compound; symmetry; system; functional; remark; formation energy [eV/atom]; observed
ordered InSb3Se3Te2.5S0.5; -; two-dimensional crystal; LAK; doubtful: it includes the strain energy of another functional's geometry; -0.1; -
MnCoPtNi; Pmm2; -; SevenNet-0 (machine-learned potential); -; -0.1; -
ordered Sb2Se1.5S1.5; C2/m; -; r²SCAN+D4; doubtful: it includes the strain energy of another functional's geometry; -0.3; -
As2Pd2Sr; I4/mmm; -; SevenNet-0 (machine-learned potential); -; -0.8; -
Ca2MgSi2Sr; P21/c; -; PET-OMat-S+D3(BJ) (machine-learned potential); -; -0.4; -
AsPSnZn; Cc; -; optB86b-vdW; doubtful: it includes the strain energy of another functional's geometry; -0.2; -
GeO2; P63/mmc; -; DFT-PBEsol; -; -1.5; GeO2 (phase not stated): formation enthalpy = -580 kJ/mol, or -2.004 eV/atom (298 K)
GeTiW; P-62m; -; DFT-PBEsol; -; -0.3; -
PbTe3Ti; R3m; two-dimensional crystal, 1L; rev-vdW-DF2; -; -0.4; -
MnSe3Th; Cmcm; -; DFT-r2SCAN; not the ground state; -1.6; -
4H-ZnS; P63mc; -; PET-OMat-S (machine-learned potential); -; -0.8; ZnS (F-43m): formation enthalpy = -205.98 kJ/mol (298 K, more stable of two crystalline forms)
TiCoGe; P31m; -; revTPSS; doubtful: it includes the strain energy of another functional's geometry; -0.7; -
Cd5MgS3Te3; Pm; -; PBE+D3(BJ); -; -0.6; -
CSi3Sn2; Imm2; -; PET-OMat-S (machine-learned potential); -; 0.4; -
Al2NP; P3m1; -; revPBE; doubtful: it includes the strain energy of another functional's geometry; -0.6; -
t-HfO2; -; -; DFT-PBE; doubtful: it includes the strain energy of another functional's geometry; -3.5; HfO2 (P21/c): formation enthalpy = -1145 kJ/mol, or -3.955 eV/atom (298 K, Barin thermochemical tables)
B2CoNi; P21/m; -; PET-OMat-S (machine-learned potential); -; -0.3; -
Ge2O6Sn; C2/c; -; DFT-PBE; doubtful: it includes the strain energy of another functional's geometry; -1.5; -
CoGePdSi; P21; -; DFT-PBE; doubtful: it includes the strain energy of another functional's geometry; -0.3; -
ordered Sn0.5Si0.375Ge0.125O2; Immm; -; RPBE; doubtful: it includes the strain energy of another functional's geometry; -1.7; -
O4SnW; I41md; -; r²SCAN+D3(BJ); doubtful: it includes the strain energy of another functional's geometry; -1.8; O4SnW (phase not stated): formation enthalpy = -1163 kJ/mol (298 K)
CGeSi2; R3m; -; PBE+D3(BJ); doubtful: it includes the strain energy of another functional's geometry; 0.3; -
beta-Pt2Si; -; -; DFT-r2SCAN; doubtful: it includes the strain energy of another functional's geometry; -0.6; Pt2Si (I4/mmm): formation enthalpy = -213.4 kJ/mol, or -0.73719 eV/atom
ordered PtSi0.25Ge0.75; I4mm; -; rSCAN; doubtful: it includes the strain energy of another functional's geometry; -0.4; -